C16H18 (P21/c): theory against experiment

### Volume
| source | value | notes |
|---|---|---|
| experiment | 9.42 Å³/atom | 293 K, diffraction |
| r2SCAN+rVV10 | 8.47 Å³/atom | calculated |